RbTl3(TeO3)2 (space group P321, no. 150)
functional: HSE
computed smallest valence-to-conduction band separation at the same k-point: 3.81 eV
computed SOC-corrected band gap: 3.31 eV
mass density: 6.34 g/cm^3
formation energy with respect to competing phases: 50 meV atom⁻¹

β-Ca2SiO4
functional: r²SCAN, quasi-harmonic to first order
direction-averaged linear expansion coefficient αL(300 K) computed with the r2SCAN functional: 12.1 ppm/K
mean αL (r²SCAN, 300–1000 K): 13.6 ppm/K
r2SCAN-calculated mean Grüneisen constant at 300 K: 1.56
constant-volume thermal pressure coefficient at 300 K from the r2SCAN functional: 3.82 MPa/K
lab value: linear thermal expansion coefficient 14.4 10⁻⁶/K (β, mean)

lanthanum gold telluride La4AuTe3 (space group Cmmm, no. 65), temperature: 300, mass of: Te, mass: 24.3
functional: Boltzmann equation in the hybrid HSE06, with Te's mass set to 24.3
phonon ⟨Γ/ω⟩ at 300 K (HSE06, BTE, modified mass for one element): 0.69 %
wave-like tunneling fraction of κL at 300 K from the HSE06 Boltzmann transport equation with one element's atomic mass altered: 1.23 %
Γ_4ph/Γ_total of heat-carrying modes (300 K, BTE, HSE06, modified mass for one element): 34.3 %
phonon mean free path at 50% cumulative lattice thermal conductivity at 300 K (BTE, HSE06, one element's mass changed): 63.1 nm

M′-type SmTaO4
functional: Boltzmann equation in r²SCAN
fraction of the phonon thermal conductivity carried by interband tunneling at 300 K (r2SCAN BTE): 4.00 %
max-to-min anisotropy ratio of the phonon thermal conductivity at 300 K from r²SCAN BTE calculations: 1.52
lattice thermal conductivity along the least conductive direction at 300 K (r2SCAN): 5.79 W m-1 K-1
average relative linewidth ⟨Γ/ω⟩ at 300 K from the r2SCAN phonon Boltzmann equation: 1.80 %
κl,avg (300 K, phonon BTE, r2SCAN): 7.42 W m-1 K-1

MoSi2-type FeAl2
functional: r²SCAN
spectral bandwidth of optical hyperbolicity: 0.00 eV
chroma C*: 2
lightness L*: 78
redness (a*): 1
b* color value (+ yellow, − blue): -1
solar absorptance of a flat surface: 49 %

tantalum niobium carbide Ta4NbC4 (space group I4/m, no. 87)
functional: r²SCAN
bulk modulus B0: 282 GPa

SrSiO3 (space group Pm-3m)
functional: r²SCAN, at 300 K with vibrations
V(300 K) from r2SCAN with phonon contributions: 9.94 Å³/atom
lab value: SrSiO3 (C2/c): volume 14.92 Å³/atom (293 K, diffraction)

baddeleyite-type NbON
functional: a calculation of effective masses (r²SCAN on HSE06's structure, without spin-orbit coupling)
VB1–VB2 splitting at the VBM: 0.29 eV

calcium aluminum oxide Ca2Al2O5 (space group Ima2, no. 46)
functional: r²SCAN, of the electrons alone, at long wavelengths
n_max − n_min: 0.011
refr. index: 1.791

silver lead chloride Ag3Pb2Cl7 (space group Cm, no. 8), (0 0 1)-oriented surface
functional: r²SCAN+rVV10
surface formation energy: 0.40 J/m2

SiSeS (space group C2/m, no. 12), (1 0 1)-oriented surface
functional: r²SCAN+rVV10
VBM depth below vacuum: 6.23 eV

nickel selenide Ni2Se3 (space group P-31c, no. 163)
functional: r²SCAN+rVV10
net magnetization: 0.06 μB/atom